formula & symmetry & case & method & remark & result & measured \\
\hline
O2I & P21/c & - & r2SCAN+D3(BJ) & - & theoretical largest gap near EF 1.827 eV; theoretical E_gap (HOMO-LUMO) 1.827 eV & - \\
Sc2In3AlN6 & Pmm2 & point defect P(N) (site 4 of 6), 1 of 12 replaced & r²SCAN & - & theoretical largest gap near EF 0.573 eV; theoretical E_gap (HOMO-LUMO) 0.573 eV & - \\
glaserite-type Rb3NaRu2O8 & - & neutral point defect V(O) (2-fold site), cell size N_atoms = 42 & DD-r2SCANH & - & theoretical largest gap near EF 4.042 eV; theoretical E_gap (HOMO-LUMO) 4.042 eV; net spin magnetization integrated over the cell 12 Bohr magnetons; max. atomic spin moment ms 1.360 Bohr magnetons & - \\
orthorhombic perovskite ScAlO3 & - & point defect H(O) (site 1 of 2), 1 of 24 replaced & HSE06 & - & theoretical largest gap near EF 5.325 eV; theoretical E_gap (HOMO-LUMO) 1.051 eV; net spin magnetization integrated over the cell 1 Bohr magnetons; max. atomic spin moment ms 0.477 Bohr magnetons & - \\
W3MoS6Se2 & P-6m2 & neutral point defect V(S) (site 3 of 3), cell size N_atoms = 36 & B1WC & - & theoretical largest gap near EF 0.409 eV; theoretical E_gap (HOMO-LUMO) 0.313 eV & - \\
NaAgV2O4F4 & P2/c & point defect Zr(V), 1 of 8 replaced & r2SCAN+D3(BJ) & - & theoretical largest gap near EF 1.399 eV; theoretical E_gap (HOMO-LUMO) 0.462 eV & - \\
Mg3Cd2HgS6 & Cm & neutral point defect V(Mg) (site 1 of 3), cell size N_atoms = 36 & LDA & doubtful: the moment doesn't fit the electron count, so bands are partly filled on this k-mesh & theoretical largest gap near EF 1.366 eV; theoretical E_gap (HOMO-LUMO) 0.000 eV & - \\
Na2SiTeO6 & R3 & point defect Cl(O) (4-fold site), 1 of 24 replaced & r²SCAN & - & theoretical largest gap near EF 2.149 eV; theoretical E_gap (HOMO-LUMO) 0.498 eV & - \\
MgAl2O4 spinel & Fd-3m & Te substituting for Mg, 1 in 8 & HSE06 & - & theoretical largest gap near EF 3.383 eV; theoretical E_gap (HOMO-LUMO) 3.383 eV & - \\
CuBS2 & I-42d & point defect Te(B), 1 of 8 replaced & HSE06 & doubtful & theoretical largest gap near EF 0.823 eV & CuBS2 (I-42d): optical gap = 3.61 eV (at an unstated temperature, by diffuse reflectance, on a powder) \\
KAgF6 & R-3m & - & DSH & - & theoretical largest gap near EF 5.798 eV; theoretical E_gap (HOMO-LUMO) 5.798 eV & - \\
Ca2Al2O5 & Ima2 & point defect Nb(Ca), 1 of 8 replaced & DD-r2SCANH & doubtful & theoretical largest gap near EF 3.604 eV & - \\